With PBEsol, we obtain for MgCdC2N4 (R-3m) (1 + 1 superlattice) a static εr of 10.1. With LDA+U, we obtain for CrCdGaF6 (P312) (remark: doubtful: it relaxed to a cell whose proportions differ from the given one's by over 8%) a CBM effective mass of 1.54 m0. With PET-MAD-S 1.6 (machine-learned potential), we obtain for Zn4Se2STe (Cm) a formation enthalpy of -0.80 eV per atom. Calculations on TlGaSSe (R3m) with HSE06+D3(BJ) yield a formation enthalpy of -0.45 eV per atom. Calculations on In4Sb2S3 (P-3m1) with TASK yield a N(E) within ~0.2 eV of EF of 0.292 states/eV per atom. With HSE06, we obtain for Y3CuZrS7 (P63mc) a computed bandgap energy of 2.65 eV. Experimentally, HfSe2 (1T, P-3m1) at ambient pressure has a smallest direct gap of 2.02 eV (reflectivity). With HSE06+D3, we obtain for hafnium diselenide (HfSe2) (R-3m) (at 1 GPa) a computed minimum direct band gap of 2.174 eV. With PBEsol, we obtain for MgZnSe2 (P-4m2) (at 3 GPa) a computed minimum direct band gap of 1.933 eV. With PET-OMAD-S (machine-learned potential), we obtain for TiRh3 (Pm-3m) (remark: without LO-TO splitting) a highest Γ-point phonon frequency of 222 cm^-1. Calculations on Cu2ZnCl4 (I-42m) with MACE-MPA-0+D3(BJ) (machine-learned potential) yield a frequency of the lowest Γ-point optical mode (negative values denote imaginary frequencies) of 57.82 cm^-1. With optB88-vdW, we obtain for CsLiSnBr4Cl2 (C2) a computed bandgap energy of 2.11 eV. With HSE06, we obtain for Ta3Mn (Cmmm) a formation enthalpy of 0.45 eV per atom. With MACE-MPA-0 (machine-learned potential), we obtain for Zr2TaSn (Cmcm) a Voigt–Reuss–Hill shear modulus of 42.17 GPa, a Young's modulus (Voigt–Reuss–Hill average) of 114.2 GPa, a Poisson's ratio νH in the Hill approximation of 0.354, an aggregate compressional wave velocity VP of 4.416 km/s, a polycrystalline shear wave velocity of 2.098 km/s and a Debye temperature from elastic wave velocities of 255.2 K. Calculations on Ca3LaFe4C4 (I4mm) (-1.5% biaxial strain in the (100) plane, other dimensions held) with r2SCAN yield a N(E) within ~0.4 eV of EF of 0.740 states/eV per atom, an energy difference ΔE with respect to the unstrained lattice of 4.493 meV/atom and a mean in-plane stress (negative in compression) of -2.892 GPa. With r2SCAN, we obtain for SnSi7 (Amm2) (+1.5% uniaxial strain along [001]) a largest Si–ligand distance in the first coordination shell of 2.540 Å and a mean lateral strain ε_lat of -0.397 %. With r2SCAN, we obtain for VTaNb (P3m1) a formation enthalpy of 0.07 eV per atom.